Calculated properties

r²SCAN gives CoZn [Pmma] a maximum local moment m_max of 1.79 μ_B, a saturation magnetic polarisation J_s of 0.00 T, a Fermi-level spin polarization magnitude of 0.00 % and an energy of the lowest non-ferromagnetic order relative to the ferromagnetic state of -39 meV per magnetic atom.

r²SCAN gives Mo2Ni3Si [P63/mmc] (remark: the magnetic order is undecided) a maximum local moment m_max of 0.42 μ_B, a saturation magnetic polarisation J_s of 0.23 T, a Fermi-level spin polarization magnitude of 16 % and an energy of the lowest non-ferromagnetic order relative to the ferromagnetic state of 0.0 meV per magnetic atom.

r²SCAN+rVV10 gives K2NiC25N(PF6)F4 [P1] (remark: the magnetic order is undecided) a maximum local moment m_max of 1.63 μ_B, a saturation magnetic polarisation J_s of 0.05 T and an energy of the lowest non-ferromagnetic order relative to the ferromagnetic state of 0.0 meV per magnetic atom.

r²SCAN gives La2NiInO6 [P21/c] (remark: the magnetic order is undecided) a maximum local moment m_max of 0.92 μ_B, a saturation magnetic polarisation J_s of 0.09 T and an energy of the lowest non-ferromagnetic order relative to the ferromagnetic state of 0.0 meV per magnetic atom.

r²SCAN predicts that Fe5GaAl4 [P4/mmm] has a maximum local moment m_max of 2.53 μ_B, a saturation magnetic polarisation J_s of 0.00 T, a Fermi-level spin polarization magnitude of 0.00 % and an energy of the lowest non-ferromagnetic order relative to the ferromagnetic state of -119 meV per magnetic atom.

r²SCAN+U gives Sr2YMn2FeO9 [P-3c1] (remark: the magnetic order is undecided) a maximum local moment m_max of 3.88 μ_B, a saturation magnetic polarisation J_s of 0.77 T and an energy of the lowest non-ferromagnetic order relative to the ferromagnetic state of 0.0 meV per magnetic atom.

r²SCAN+rVV10 gives BiMoSbSe5 [R3m] a maximum local moment m_max of 0.81 μ_B, a saturation magnetic polarisation J_s of 0.00 T, a Fermi-level spin polarization magnitude of 0.00 % and an energy of the lowest non-ferromagnetic order relative to the ferromagnetic state of -10 meV per magnetic atom.

r²SCAN+rVV10 gives AgNiPS4 [P1] a maximum local moment m_max of 1.40 μ_B, a saturation magnetic polarisation J_s of 0.00 T, a Fermi-level spin polarization magnitude of 0.00 % and an energy of the lowest non-ferromagnetic order relative to the ferromagnetic state of -48 meV per magnetic atom.

r²SCAN predicts that K4FeTe3 [Cc] (remark: the magnetic order is undecided) has a maximum local moment m_max of 3.38 μ_B, a saturation magnetic polarisation J_s of 0.03 T and an energy of the lowest non-ferromagnetic order relative to the ferromagnetic state of -3 meV per magnetic atom.

r²SCAN gives Fe3Co3Ga2 [Pmmm] a maximum local moment m_max of 2.95 μ_B, a saturation magnetic polarisation J_s of 1.50 T, a Fermi-level spin polarization magnitude of 12 % and an energy of the lowest non-ferromagnetic order relative to the ferromagnetic state of 97 meV per magnetic atom.

r²SCAN gives ThFe [Cmcm] a maximum local moment m_max of 2.46 μ_B, a saturation magnetic polarisation J_s of 0.00 T, a Fermi-level spin polarization magnitude of 0.00 % and an energy of the lowest non-ferromagnetic order relative to the ferromagnetic state of -29 meV per magnetic atom.

HSE06 gives TlMg2OsO6 [R3] a maximum local moment m_max of 1.43 μ_B, a saturation magnetic polarisation J_s of 0.00 T and an energy of the lowest non-ferromagnetic order relative to the ferromagnetic state of -41 meV per magnetic atom.

r²SCAN predicts that Cr7Ge [P4/nmm] has a maximum local moment m_max of 2.77 μ_B, a saturation magnetic polarisation J_s of 0.22 T and a Fermi-level spin polarization magnitude of 95 %.

r²SCAN+U predicts that Ga3MoO6 [Cm] has a maximum local moment m_max of 1.71 μ_B, a saturation magnetic polarisation J_s of 0.00 T and an energy of the lowest non-ferromagnetic order relative to the ferromagnetic state of -102 meV per magnetic atom.

r²SCAN predicts that Cs2NiO3 [Cmcm] has a maximum local moment m_max of 1.79 μ_B, a saturation magnetic polarisation J_s of 0.00 T and an energy of the lowest non-ferromagnetic order relative to the ferromagnetic state of -416 meV per magnetic atom.

r²SCAN predicts that MnCo [Imma] has a maximum local moment m_max of 3.51 μ_B, a saturation magnetic polarisation J_s of 2.47 T, a Fermi-level spin polarization magnitude of 34 % and an energy of the lowest non-ferromagnetic order relative to the ferromagnetic state of 14 meV per magnetic atom.

r²SCAN gives Cr3BC [Pnma] a maximum local moment m_max of 1.37 μ_B, a saturation magnetic polarisation J_s of 0.00 T and a Fermi-level spin polarization magnitude of 0.00 %.

r²SCAN+rVV10 gives ScVAsSe2 [P2/c] a maximum local moment m_max of 2.10 μ_B, a saturation magnetic polarisation J_s of 0.00 T and an energy of the lowest non-ferromagnetic order relative to the ferromagnetic state of -72 meV per magnetic atom.

r²SCAN+rVV10 gives CoScVS4 [I-42d] a maximum local moment m_max of 2.34 μ_B, a saturation magnetic polarisation J_s of 0.09 T and an energy of the lowest non-ferromagnetic order relative to the ferromagnetic state of -77 meV per magnetic atom.

r²SCAN+U gives Li2FeSiO4 [P21/c] a maximum local moment m_max of 3.33 μ_B, a saturation magnetic polarisation J_s of 0.00 T and an energy of the lowest non-ferromagnetic order relative to the ferromagnetic state of -5 meV per magnetic atom.

r²SCAN gives Mn5AgGe4 [P31m] (remark: the magnetic order is undecided) a maximum local moment m_max of 3.69 μ_B, a saturation magnetic polarisation J_s of 0.00 T, a Fermi-level spin polarization magnitude of 0.00 % and an energy of the lowest non-ferromagnetic order relative to the ferromagnetic state of -1 meV per magnetic atom.

r²SCAN predicts that MnFe4SiB2 [I4/mcm] has a maximum local moment m_max of 2.59 μ_B, a saturation magnetic polarisation J_s of 1.63 T, a Fermi-level spin polarization magnitude of 18 % and an energy of the lowest non-ferromagnetic order relative to the ferromagnetic state of 53 meV per magnetic atom. In experiments on MnFe4SiB2 (alloy, tetragonal Cr5B3 type, I4/mcm), the saturation moment per atom is 1.065 μB (5 K, SQUID magnetometry).

r²SCAN+U predicts that PdTiO2 [Pmma] (remark: the magnetic order is undecided) has a maximum local moment m_max of 0.39 μ_B, a saturation magnetic polarisation J_s of 0.07 T, a Fermi-level spin polarization magnitude of 55 % and an energy of the lowest non-ferromagnetic order relative to the ferromagnetic state of 0.0 meV per magnetic atom.

r²SCAN gives ThTi2Fe9 [R-3m] a maximum local moment m_max of 2.61 μ_B, a saturation magnetic polarisation J_s of 1.22 T and a Fermi-level spin polarization magnitude of 34 %.